First-principles data

When the neutral point defect Al_Sb in ordered In0.5Al0.5As0.75Sb0.25 in R3m, No. 160 (32-atom cell, μ_i = μ_i(pure element)) is calculated with PBE (remark: doubtful: it includes the strain energy of another functional's geometry), the formation energy is 0.66 eV.
When the point defect B_Si (site 3 of 5) in ordered Ge0.375Si0.625 in P3m1, No. 156 (1 of 20 replaced) is calculated with LDA, the calculated widest gap near the Fermi level is 0.248 eV and the calculated gap between filled and empty levels is 0.000 eV.
When a 2D sheet of CdI2-type HfSe2 (4-layer slab) is calculated with HSE06, the calculated smallest direct gap is 2.169 eV. In experiments on bulk HfSe2 (1T, P-3m1), the smallest direct gap is 2.02 eV (reflectivity).
We ran LDA on a 2D sheet of MoReS4 in Pm, No. 6 (2-layer slab) and found that its density of states within about 0.2 eV of the Fermi level is 0.475 states/eV per atom.
When the point defect Cd_Bi in Bi2Cs in Fd-3m, No. 227 (1 of 16 replaced) is calculated with LDA, the density of states within about 0.4 eV of the Fermi level is 0.438 states/eV per atom.
We ran PBEsol on the (11-20) surface of PbSnSeTe in R3m (8.7 Å film) and found that its ionization energy is 4.61 eV.
We ran PBE on the B1 MnO (110) surface (6.3-Å-thick slab) (remark: not the ground state) and found that its mean distance to the nearest neighbour is 2.081 Å, its distance between the film's outermost nuclei is 4.534 Å and its shortest distance between two atoms is 2.040 Å.
When W substituting for Nb (site 3 of 3) in TaNbCN in Pm (1 in 6) is calculated with PBE (remark: doubtful: it includes the strain energy of another functional's geometry), the substitution energy is 1.93 eV.
We ran PBEsol on the AlBN2 (010) surface in Cm, No. 8 (4.0-Å-thick slab) and found that its surface energy is 2.76 J/m².
When the (11-20) surface of Zn3SSeTe in P3m1 (6.0 Å film) is calculated with PBEsol, the ionization energy is 5.58 eV.
When the MnP-type PtSi (001) surface (12.0-Å-thick slab) is calculated with LDA, the work function is 4.91 eV. In experiments on PtSi (Pnma), the work function is 4.97 eV.
We ran PBEsol on a neutral Ba vacancy in Ba2Ag2CS in P-6m2 (24-atom cell, from the pure elements) and found that its formation energy is 1.65 eV.